Simulation summary

According to r²SCAN+U shifted to the HSE06 gap, RbBaVF6 (P3m1) has a refractive index extrapolated to infinite wavelength of 1.55, an optical permittivity ε_opt of 2.40, a real refractive index (589 nm) of 1.56, a birefringence in the long-wavelength limit of 0.022, a birefringence value (Δn) at λ = 589 nm of 0.023 and a reciprocal dispersive power of 81.

At the r²SCAN shifted to the HSE06 gap level, K2NbOF5 (I4) shows a refractive index extrapolated to infinite wavelength of 1.51, an optical permittivity ε_opt of 2.27, a real refractive index (589 nm) of 1.52, a birefringence in the long-wavelength limit of 0.107, a birefringence value (Δn) at λ = 589 nm of 0.115 and a reciprocal dispersive power of 57.

At the r²SCAN+rVV10 shifted to the HSE06 gap level, CsCaYBr6 (P-31c) shows a refractive index extrapolated to infinite wavelength of 1.69, an optical permittivity ε_opt of 2.86, a real refractive index (589 nm) of 1.72, a birefringence in the long-wavelength limit of 0.003, a birefringence value (Δn) at λ = 589 nm of 0.003 and a reciprocal dispersive power of 33.

At the r²SCAN+U shifted to the HSE06 gap level, TlAg2NiF8 (P2/m) shows a refractive index extrapolated to infinite wavelength of 2.83, an optical permittivity ε_opt of 8.02, a real refractive index (589 nm) of 1.84, a birefringence in the long-wavelength limit of 2.335, a birefringence value (Δn) at λ = 589 nm of 0.920 and a photon energy hν at the 1 per micron onset of direct absorption of 0.51 eV.

According to r²SCAN+U shifted to the HSE06 gap, NaAl2WO6 (C2/c) has a refractive index extrapolated to infinite wavelength of 1.91, an optical permittivity ε_opt of 3.64, a real refractive index (589 nm) of 1.96, a birefringence in the long-wavelength limit of 0.176, a birefringence value (Δn) at λ = 589 nm of 0.207 and a photon energy hν at the 1 per micron onset of direct absorption of 2.66 eV.

According to r²SCAN+rVV10 shifted to the HSE06 gap, C18H20N8O2Pd (P-1) has a refractive index extrapolated to infinite wavelength of 1.75, an optical permittivity ε_opt of 3.06, a real refractive index (589 nm) of 1.78, a birefringence in the long-wavelength limit of 0.251, a birefringence value (Δn) at λ = 589 nm of 0.279 and a reciprocal dispersive power of 28.

At the r²SCAN shifted to the HSE06 gap level, Li2CuBr2Cl (Cmc2_1) shows a refractive index extrapolated to infinite wavelength of 1.74, an optical permittivity ε_opt of 3.01, a real refractive index (589 nm) of 1.76, a birefringence in the long-wavelength limit of 0.010, a birefringence value (Δn) at λ = 589 nm of 0.011 and a reciprocal dispersive power of 37.

At the r²SCAN shifted to the HSE06 gap level, ordered Rb0.6Li0.4F (I4/mmm) shows a refractive index extrapolated to infinite wavelength of 1.44, an optical permittivity ε_opt of 2.06, a real refractive index (589 nm) of 1.44, a birefringence in the long-wavelength limit of 0.002, a birefringence value (Δn) at λ = 589 nm of 0.002 and a reciprocal dispersive power of 100.

At the r²SCAN+rVV10 shifted to the HSE06 gap level, FrCu2Cl3 (Cmcm) shows a refractive index extrapolated to infinite wavelength of 1.83, an optical permittivity ε_opt of 3.36, a real refractive index (589 nm) of 1.87, a birefringence in the long-wavelength limit of 0.033, a birefringence value (Δn) at λ = 589 nm of 0.034 and a reciprocal dispersive power of 34.

At the r²SCAN+rVV10 shifted to the HSE06 gap level, CsRb2TlCl4 (P2/m) shows a refractive index extrapolated to infinite wavelength of 1.68, an optical permittivity ε_opt of 2.82, a real refractive index (589 nm) of 1.71, a birefringence in the long-wavelength limit of 0.006, a birefringence value (Δn) at λ = 589 nm of 0.007 and a reciprocal dispersive power of 32.

At the r²SCAN+rVV10 shifted to the HSE06 gap level, BaBiCuTe3 (P21/m) shows a refractive index extrapolated to infinite wavelength of 3.28, an optical permittivity ε_opt of 10.8, a real refractive index (589 nm) of 4.13, a birefringence in the long-wavelength limit of 0.198, a birefringence value (Δn) at λ = 589 nm of 0.693 and a photon energy hν at the 1 per micron onset of direct absorption of 1.85 eV.

At the r²SCAN+rVV10 shifted to the HSE06 gap level, C16H16N2O2S2 (C2/c) shows a refractive index extrapolated to infinite wavelength of 1.79, an optical permittivity ε_opt of 3.19, a real refractive index (589 nm) of 1.83, a birefringence in the long-wavelength limit of 0.149, a birefringence value (Δn) at λ = 589 nm of 0.169 and a reciprocal dispersive power of 26.

At the r²SCAN+rVV10 shifted to the HSE06 gap level, ordered SnSe0.25S0.75 (Pm) shows a refractive index extrapolated to infinite wavelength of 3.59, an optical permittivity ε_opt of 12.9, a real refractive index (589 nm) of 4.79, a birefringence in the long-wavelength limit of 0.190, a birefringence value (Δn) at λ = 589 nm of 1.021 and a photon energy hν at the 1 per micron onset of direct absorption of 1.52 eV.

At the r²SCAN+rVV10 shifted to the HSE06 gap level, BaHo2S4 (Pnma) shows a refractive index extrapolated to infinite wavelength of 2.35, an optical permittivity ε_opt of 5.50, a real refractive index (589 nm) of 2.46, a birefringence in the long-wavelength limit of 0.047, a birefringence value (Δn) at λ = 589 nm of 0.060 and a photon energy hν at the 1 per micron onset of direct absorption of 3.41 eV.

At the r²SCAN+U shifted to the HSE06 gap level, Tl3UF8 (I4/mmm) shows a refractive index extrapolated to infinite wavelength of 1.76, an optical permittivity ε_opt of 3.11, a real refractive index (589 nm) of 1.80, a birefringence in the long-wavelength limit of 0.010, a birefringence value (Δn) at λ = 589 nm of 0.012 and a reciprocal dispersive power of 23.

At the r²SCAN shifted to the HSE06 gap level, α-cristobalite germanium oxide (P4_12_12) shows a refractive index extrapolated to infinite wavelength of 1.64, an optical permittivity ε_opt of 2.69, a real refractive index (589 nm) of 1.66, a birefringence in the long-wavelength limit of 0.031, a birefringence value (Δn) at λ = 589 nm of 0.032 and a reciprocal dispersive power of 51. As measured, GeO2 (P42/mnm) has an electronic permittivity of 4.4 (along c). As measured, GeO2 (amorphous) has a refractive index of 1.607 (at 589 nm). As measured, GeO2 (hexagonal, P3121) has a size of the birefringence of 0.04.

At the r²SCAN+rVV10 shifted to the HSE06 gap level, KTlPu2Br8 (P2/m) shows a refractive index extrapolated to infinite wavelength of 1.79, an optical permittivity ε_opt of 3.20, a real refractive index (589 nm) of 1.82, a birefringence in the long-wavelength limit of 0.099, a birefringence value (Δn) at λ = 589 nm of 0.110 and a reciprocal dispersive power of 32.

According to r²SCAN shifted to the HSE06 gap, CdBeSe2 (Pmn2_1) has a refractive index extrapolated to infinite wavelength of 2.45, an optical permittivity ε_opt of 5.98, a real refractive index (589 nm) of 2.60, a birefringence in the long-wavelength limit of 0.113, a birefringence value (Δn) at λ = 589 nm of 0.128 and a photon energy hν at the 1 per micron onset of direct absorption of 2.64 eV.

According to r²SCAN shifted to the HSE06 gap, Li7NpS6 (R3) has a refractive index extrapolated to infinite wavelength of 2.25, an optical permittivity ε_opt of 5.07, a real refractive index (589 nm) of 2.49, a birefringence in the long-wavelength limit of 0.064, a birefringence value (Δn) at λ = 589 nm of 0.262 and a photon energy hν at the 1 per micron onset of direct absorption of 2.02 eV.

At the r²SCAN+rVV10 shifted to the HSE06 gap level, TlRuO3 (R-3) shows a refractive index extrapolated to infinite wavelength of 3.17, an optical permittivity ε_opt of 10.1, a real refractive index (589 nm) of 2.49, a birefringence in the long-wavelength limit of 0.431, a birefringence value (Δn) at λ = 589 nm of 0.353 and a photon energy hν at the 1 per micron onset of direct absorption of 1.19 eV.

At the r²SCAN shifted to the HSE06 gap level, Cu2ZnSiS4 (Pmn21) shows a refractive index extrapolated to infinite wavelength of 2.49, an optical permittivity ε_opt of 6.21, a real refractive index (589 nm) of 2.62, a birefringence in the long-wavelength limit of 0.074, a birefringence value (Δn) at λ = 589 nm of 0.091 and a photon energy hν at the 1 per micron onset of direct absorption of 2.94 eV.

At the r²SCAN shifted to the HSE06 gap level, Hf2ON2 (P1) shows a refractive index extrapolated to infinite wavelength of 2.48, an optical permittivity ε_opt of 6.14, a real refractive index (589 nm) of 2.57, a birefringence in the long-wavelength limit of 0.016, a birefringence value (Δn) at λ = 589 nm of 0.016 and a reciprocal dispersive power of 20.

At the r²SCAN shifted to the HSE06 gap level, Na2RuO4 (P2_1/c) shows a refractive index extrapolated to infinite wavelength of 2.14, an optical permittivity ε_opt of 4.59, a real refractive index (589 nm) of 2.32, a birefringence in the long-wavelength limit of 0.139, a birefringence value (Δn) at λ = 589 nm of 0.310 and a photon energy hν at the 1 per micron onset of direct absorption of 2.51 eV.

At the r²SCAN+rVV10 shifted to the HSE06 gap level, RaPb2O2Te (P2_1/m) shows a refractive index extrapolated to infinite wavelength of 2.62, an optical permittivity ε_opt of 6.84, a real refractive index (589 nm) of 2.96, a birefringence in the long-wavelength limit of 0.212, a birefringence value (Δn) at λ = 589 nm of 0.418 and a photon energy hν at the 1 per micron onset of direct absorption of 2.43 eV.

At the r²SCAN+rVV10 shifted to the HSE06 gap level, CmTe2O5Br (I4/mmm) shows a refractive index extrapolated to infinite wavelength of 2.41, an optical permittivity ε_opt of 5.79, a real refractive index (589 nm) of 2.52, a birefringence in the long-wavelength limit of 0.191, a birefringence value (Δn) at λ = 589 nm of 0.218 and a reciprocal dispersive power of 17.

According to r²SCAN shifted to the HSE06 gap, La2ZnTi2O8 (P-4m2) has a refractive index extrapolated to infinite wavelength of 2.09, an optical permittivity ε_opt of 4.38, a real refractive index (589 nm) of 2.15, a birefringence in the long-wavelength limit of 0.018, a birefringence value (Δn) at λ = 589 nm of 0.013 and a reciprocal dispersive power of 29.

At the r²SCAN+rVV10 shifted to the HSE06 gap level, Cs2RbTlCl4 (P2/m) shows a refractive index extrapolated to infinite wavelength of 1.69, an optical permittivity ε_opt of 2.84, a real refractive index (589 nm) of 1.72, a birefringence in the long-wavelength limit of 0.005, a birefringence value (Δn) at λ = 589 nm of 0.006 and a reciprocal dispersive power of 32.

According to r²SCAN+rVV10 shifted to the HSE06 gap, C4H10O6Zn (C2/c) has a refractive index extrapolated to infinite wavelength of 1.53, an optical permittivity ε_opt of 2.34, a real refractive index (589 nm) of 1.54, a birefringence in the long-wavelength limit of 0.103, a birefringence value (Δn) at λ = 589 nm of 0.108 and a reciprocal dispersive power of 66.

According to r²SCAN+U shifted to the HSE06 gap, Fe4Ti2O9 (Cc) has a refractive index extrapolated to infinite wavelength of 2.44, an optical permittivity ε_opt of 5.94, a real refractive index (589 nm) of 2.41, a birefringence in the long-wavelength limit of 0.157, a birefringence value (Δn) at λ = 589 nm of 0.339 and a photon energy hν at the 1 per micron onset of direct absorption of 1.64 eV.

According to r²SCAN+rVV10 shifted to the HSE06 gap, RbZnNpTe3 (Cmcm) has a refractive index extrapolated to infinite wavelength of 2.58, an optical permittivity ε_opt of 6.68, a real refractive index (589 nm) of 2.61, a birefringence in the long-wavelength limit of 0.332, a birefringence value (Δn) at λ = 589 nm of 0.528 and a photon energy hν at the 1 per micron onset of direct absorption of 1.63 eV.

At the r²SCAN+rVV10 shifted to the HSE06 gap level, C12H12N2O8U (P-1) shows a refractive index extrapolated to infinite wavelength of 1.78, an optical permittivity ε_opt of 3.16, a real refractive index (589 nm) of 1.82, a birefringence in the long-wavelength limit of 0.291, a birefringence value (Δn) at λ = 589 nm of 0.329 and a reciprocal dispersive power of 28.

At the r²SCAN shifted to the HSE06 gap+SOC level, CaYbBr4 (C2/m) shows a refractive index extrapolated to infinite wavelength of 1.80, an optical permittivity ε_opt of 3.23, a real refractive index (589 nm) of 1.87, a birefringence in the long-wavelength limit of 0.102, a birefringence value (Δn) at λ = 589 nm of 0.154 and a reciprocal dispersive power of 9.6.